Formula & Space group & Case & observed & Theory & Result \\
\hline
Sr2Cu2CoO2S2 & I4/mmm & - & volume 15.68 Å³/atom (diffraction) & r2SCAN meta-GGA & volume per atom 15.6 Å^3/atom \\
La2IrPt3Ga4 & P-4m2 & neutral Ga interstitial, 30-atom cell, from the pure elements & - & GGA-PBEsol & formation energy 1.56 eV \\
Y$_3$Fe$_7$Si$_2$ & C2/m & $\mathrm{Fe_{Y}}^{0}$ (16-fold site), 36-atom supercell & - & HISS & average DOS within approximately ±0.4 eV of the Fermi level 0.294 states/eV per atom; near-E$_F$ spin polarization -6.22 %; total spin magnetic moment of the cell 48.39 μ_B; largest single-site spin moment (m$_{max}$) 3.304 μ_B \\
MgZnSi2P4 & I-4 & Be substituting for Mg, 1 in 5 & - & r2SCAN meta-GGA & length of lattice vector a 5.462 Å; cell length c 10.45 Å; mean distance between the dopant and its 4 nearest neighbours 2.242 Å; volumetric strain based on volume per atom -2.186 % \\